Simulation summary

Ir3PdGa4 (space group P4/mmm, no. 123)
functional: r2SCAN
interband ε2 (3 eV): 12
interband ε2 (5 eV): 6.3

SrMg30CoO32 (space group P4/mmm, no. 123)
functional: r2SCAN+U
hole mass (along c): 0.60 m_e

Fr4HgSb2 (space group R-3m, no. 166)
functional: r2SCAN+rVV10 shifted to the HSE06 gap
calculated onset above band gap: 0.85 eV
onset of direct absorption at 10 per μm: 2.20 eV
efficiency of an ideal solar cell 0.5 μm thick by direct absorption: 12.9 %

Ca6PN2Br3 (space group C2/m, no. 12)
functional: r2SCAN
nearest neighbours (Ca–N): 2.49 Å
nearest neighbours (Ca–P): 2.76 Å
nearest neighbours (Ca–Br): 2.99 Å

Na4U3S8 (space group R-3m)
functional: r2SCAN+rVV10
electron density of states mass: 5.4 m_e
effective density of conduction states at 300 K: 3.2e+20 per cm³
distance to the next conduction band of its spin: 0.02 eV
distance to the conduction bottom of the other spin: 1.04 eV
hole mass: 20 m_e
hole density of states mass: 12 m_e

HfTaMo (space group I4mm, no. 107)
functional: r2SCAN
mean Bader basin volume (Hf): 15.8 Å³
mean Bader basin volume (Ta): 19.1 Å³
mean Bader basin volume (Mo): 20.1 Å³

Ni2GaSe2S (space group Cc)
functional: HSE06
calculated band gap: 0.8 eV

RbTl2NpF8 (space group I-4m2)
functional: r2SCAN
hole mass (in the ab plane): 4.5 m_e
hole mass (along c): 7.5 m_e

CH3NH3SnBr3 (space group Pm, no. 6)
functional: r2SCAN+rVV10
hole density of states mass: 0.12 m_e
effective density of valence states at 300 K: 1e+18 per cm³
distance to the next valence band: 2.45 eV

HfV2Ni4As4 (space group Pm)
functional: r2SCAN
electrons per atom (filled shells, Hf 5d): 3.2
band centre from the Fermi level (filled shells, Hf 5d): -3.42 eV
electrons per atom (filled shells, V 3d): 4.0
band centre from the Fermi level (filled shells, V 3d): -1.91 eV
electrons per atom (filled shells, Ni 3d): 8.9
band centre from the Fermi level (filled shells, Ni 3d): -2.39 eV

Ge4Se3S (space group P-1, no. 2)
functional: HSE06
calculated band gap: 1.4 eV
measured: GeS0.25Se0.75 (alloy, Pnma): band gap = 1.27 eV (nanostructure, diffuse reflectance)

Sc6RhPd5 (space group Cmmm, no. 65)
functional: r2SCAN
volume: 18 Å³/atom

Cs2TlTiOF5 (space group I4mm, no. 107)
functional: r2SCAN
volume: 20 Å³/atom

Ag2CdGaF8 (space group P2/m, no. 10)
functional: r2SCAN
hole mass (along [101]): 4.2 m_e
hole mass (along b): 6.8 m_e

Ba3Pt2Bi4 (space group C2/m, no. 12)
functional: r2SCAN+rVV10
absorption of a small sphere in water (400 to 700 nm): 15 μm²/μm³
absorption of a small sphere in water (700 to 1350 nm): 4.1 μm²/μm³

CaAu2ZnGa (space group I-4m2, no. 119)
functional: r2SCAN
nearest neighbours (Au–Ga): 2.61 Å
nearest neighbours (Au–Zn): 2.61 Å
nearest neighbours (Ca–Au): 3.22 Å